Formula, Symmetry, Functional, Energy of formation [eV/atom], observed
BaCuP, "P2_13, no. 198", r²SCAN+rVV10, -0.88, -
Sc3PtCuAgSn2Sb, "P3m1, no. 156", r2SCAN, -0.79, -
GdAg8CuHg14Ga8S32, "P1, no. 1", r2SCAN, -0.49, -
Sc2O, "P4_2/mnm, no. 136", r2SCAN, -2.08, -
3R-molybdenum ditelluride, "R3m, no. 160", r²SCAN+rVV10, -0.30, "MoTe2 (P21/m): formation enthalpy -84 kJ/mol (powder, 298.15 K, quoted from O'Hare and Hope)"
BeSiN2 (beryllium silicon nitride), "I-42d, no. 122", HSE06, -1.28, -
IrCu2Zn, "R3m, no. 160", r2SCAN, -0.02, -
Bi2O2Se (bismuth oxyselenide), "I4/mmm, no. 139", r2SCAN, -1.05, "formation enthalpy -437.7 kJ/mol (298 K, temperature dependence of measured decomposition pressure)"
TaAu2, "Immm, no. 71", r2SCAN, -0.06, -
ZnBeS2, Pca21, r2SCAN, -1.09, -
rock-salt CaS, Fm-3m, HSE06+D3, -2.49, "formation enthalpy -473 kJ/mol (298 K, thermochemical tables)"
NiPtGe3, "P-3m1, no. 164", r2SCAN, -0.26, -
NiSn2, "Cmce, no. 64", r2SCAN, -0.09, -
CuSe2O7, "C2/c, no. 15", r²SCAN+U+rVV10, -0.66, -
Rb8AuMo8Sb7O48, C2, r2SCAN, -1.88, -
Ta8W7Au6, "C2/m, no. 12", r2SCAN, -0.06, -
Cs6Li5AlAs2Te2S2, Pccm, r²SCAN+rVV10, -1.14, -
Sc2MgC, P63/mmc, r2SCAN, -0.44, -
Ca2NiO4, Cmce, r2SCAN, -2.27, -
Nb4CrSi3, "I4/mcm, no. 140", r2SCAN, -0.64, -
W3Te2Se4, P3m1, r²SCAN+rVV10, -0.40, -
KCuAu4, "Cmmm, no. 65", r2SCAN, -0.21, -
Ba2Pd, "P-3m1, no. 164", r2SCAN, -0.45, -
ZnGa(PO4)F2, "Pna2_1, no. 33", HSE06, -2.28, -